Calculated properties

With r2SCAN, we obtain for RbAlO2 in I-42d a net spin moment of 0.00 μB per atom. With r²SCAN+U, we obtain for Ruddlesden-Popper distrontium titanate in I4/mmm, no. 139 a net spin moment of 0.00 μB per atom. With r2SCAN, we obtain for hexagonal NaBeAs in P$\bar{6}$m2, no. 187 a net spin moment of 0.00 μB per atom. With r²SCAN+U, we obtain for La2NiMnO6 in P21/c a net spin moment of 0.50 μB per atom. Measurements on it find a saturation moment per atom of 0.439 μB (polycrystal, 5 K, magnetization up to 5 T).